AuTeBr8 (P-1): theory against experiment

Volume: calculated: r2SCAN+rVV10 32.52 Å³/atom; r2SCAN+D4 33.56 Å³/atom | expt.: 33.77 Å³/atom (diffraction)